Simulation summary

- ordered Sn0.5Ge1.5SiN4 (Pm), ε_[100] = -1.5%, uniaxial: HSE06@PBE calculated smallest direct gap 3.616 eV
- fluorite CeO2: r²SCAN0 calculated smallest direct gap 4.768 eV [experimental value: smallest direct gap 3.27 eV (cubic fluorite, powder, UV-vis absorption)]